In₄BaP (Cmmm) | r2SCAN | energy of formation -0.35 eV/atom
TcNaP₂ (P6₃/mmc) | r2SCAN | energy of formation -0.55 eV/atom
Tl₂Sb (I4/mmm) | r2SCAN | energy of formation 0.02 eV/atom
Ga₃In₄Se₃ (P-3) | r2SCAN+rVV10 | energy of formation -0.37 eV/atom
Mo₃WNa₄O₁₄ (C2/c) | r2SCAN+rVV10 | energy of formation -2.26 eV/atom
Ir₄Rh₄Mg (I4/mmm) | PBEsol | energy of formation -0.04 eV/atom
ZnMo₂Ti₃ (P-3m1) | r2SCAN | energy of formation -0.14 eV/atom
BCN (Amm2) | r2SCAN | energy of formation -0.81 eV/atom
Li2Pt2Sn (P3m1) | r2SCAN | energy of formation -0.60 eV/atom
YPd3B2 (P6/mmm) | r2SCAN | energy of formation -0.40 eV/atom
AuLi₂NaS₂ (Ibam) | HSE06 | energy of formation -1.09 eV/atom
Pt₃Nb₂Se₈ (Pbam) | HSE06 | energy of formation -0.80 eV/atom
TlCd₃K₂ (R-3m) | r2SCAN | energy of formation -0.10 eV/atom
HoOCl (P4/nmm) | r2SCAN+D4 | energy of formation -3.53 eV/atom; vs experiment: formation enthalpy = -996.3 kJ/mol, or -3.442 eV/atom (powder, average of published experimental values)
Li₂Se (Pnma) | r2SCAN | energy of formation -1.38 eV/atom; vs experiment: Li2Se (Fm-3m): formation enthalpy = -401.8 kJ/mol
Mg₂K₂Si₂O₇ (P-31m) | r2SCAN+rVV10 | energy of formation -2.88 eV/atom